Computed values

Within r2SCAN+rVV10, FeHfZrS5 (C2/m) is found to have an energy of formation of -1.4 eV/atom. V10Si3O16 (R-3m) was studied in r2SCAN+U, where its largest atomic moment equals 2.18 μB, its magnetisation equals 0.00 T and its lead of parallel spins over the best other order equals -308 meV per magnetic atom. Within r2SCAN+rVV10, antimony arsenide (SbAs) (Pbam) is found to have an energy of formation of 0.0 eV/atom. Within r²SCAN, a (11-23)-oriented surface of Mn2Fe2Co (R3m) is found to have a surface energy of 2.2 J/m2. Within HSE, Zn7Be7Se10S4 (Cc) is found to have a computed least direct gap of 3.64 eV. germanium disulfide (GeS2) (F222) was studied in HSE, where its volume equals 54 Å³/atom. As measured, GeS2 (I-42d) has a volume of 22.88 Å³/atom (diffraction). RbDy2AlO5 (P2) was studied in r²SCAN, where its density equals 6.26 g/cm³. Within r²SCAN, a (310)-oriented surface of RaZrO3 (Pm-3m) is found to have a surface energy of 1.3 J/m2. PZT 50/50 (Pb2ZrTiO6) (P4mm) was studied in r2SCAN+rVV10, where its energy of formation equals -2.7 eV/atom. NaCa3Mn4Te8 (R-3m) was studied in r²SCAN, where its largest atomic moment equals 4.52 μB, its magnetisation equals 0.49 T, its size of the spin polarisation at Fermi level equals 100 % and its lead of parallel spins over the best other order equals 4 meV per magnetic atom. GaMoO2 (P21/m) was studied in r²SCAN, where its volume equals 12 Å³/atom. Within r²SCAN, W2Al4Si (C2/m) is found to have a net moment of 0.0 μB/atom.